| Compound | Symmetry | measured | Theory | Volume [Å³/atom] |
|---|---|---|---|---|
| tetragonal Co2AlGe | #123 | - | DFT (r2SCAN) | 11.5 |
| ZnGa4Al | C2/c | - | DFT (r2SCAN) | 17.5 |
| cubic LaScZnGa | #216 | - | DFT (r2SCAN) | 22.8 |
| tetragonal Co4PdIn5 | #123 | - | DFT (r2SCAN) | 15.7 |
| tetragonal MoFeNiIr | #119 | - | DFT (r2SCAN) | 13.0 |
| eta-Zr3Zn3O | - | - | DFT (r2SCAN) | 15.7 |
| tetragonal CaYRu2Si2 | #99 | - | DFT (r2SCAN) | 19.5 |
| monoclinic Yb2RuOsO6 | #12 | - | DFT (r2SCAN) | 11.7 |
| hexagonal Sr2PtGa3 | #194 | - | DFT (r2SCAN) | 21.5 |
| monoclinic RbNaPuO3 | #11 | - | DFT (r2SCAN) | 17.6 |
| trigonal BaSn2Te3 | #164 | - | r²SCAN+rVV10 | 35.6 |
| monoclinic Tl3ScPa2Te6 | #12 | - | r²SCAN+rVV10 | 33.1 |
| cubic CsCmO3 | #221 | - | DFT (r2SCAN) | 16.9 |
| Ac2SeF4 | R-3m | - | DFT (r2SCAN) | 18.5 |
| Ni5ZnGa2 | Cmmm | - | DFT (r2SCAN) | 11.4 |
| Sc4ZrAl5 | P4/mmm | - | DFT (r2SCAN) | 19.1 |
| triclinic Fe2N | #2 | Fe2N (P-31m): volume = 9.75 Å³/atom (diffraction) | DFT (r2SCAN) | 10.2 |
| tetragonal La2AgSn8 | #123 | - | DFT (r2SCAN) | 27.4 |
| orthorhombic CaSnO3 | #74 | CaSnO3 (Pm-3m): volume = 10.97 Å³/atom (diffraction) | DFT (r2SCAN) | 12.5 |
| monoclinic C12H12O4 | #4 | - | r²SCAN+rVV10 | 8.3 |
| triclinic Ni2CoMn3(PO4)6 | #1 | - | r²SCAN+U | 11.6 |
| hexagonal Gd3PdAl3Ge2 | #189 | - | DFT (r2SCAN) | 20.3 |
| MgPdAgAu | F-43m | - | DFT (r2SCAN) | 16.6 |
| tetragonal ZnBeS2 | #115 | - | DFT (r2SCAN) | 16.9 |
| rhombohedral BaPtH6 | #166 | - | DFT (r2SCAN) | 11.9 |
| triclinic Li2PuAlH8 | #2 | - | DFT (r2SCAN) | 9.4 |
| rhombohedral Tl2FeHfO6 | #146 | - | r²SCAN+U | 12.7 |
| wurtz-stannite Ag2MnSnS4 | - | - | DFT (r2SCAN) | 23.6 |
| orthorhombic Co2AlB2 | #65 | - | DFT (r2SCAN) | 8.8 |
| orthorhombic VAlB | #63 | - | DFT (r2SCAN) | 10.8 |
| tetragonal TiNb14Sn | #123 | - | DFT (r2SCAN) | 18.2 |
| triclinic C16H20CuN4O6 | #2 | volume = 9.56 Å³/atom (293 K, diffraction) | r²SCAN+rVV10 | 8.9 |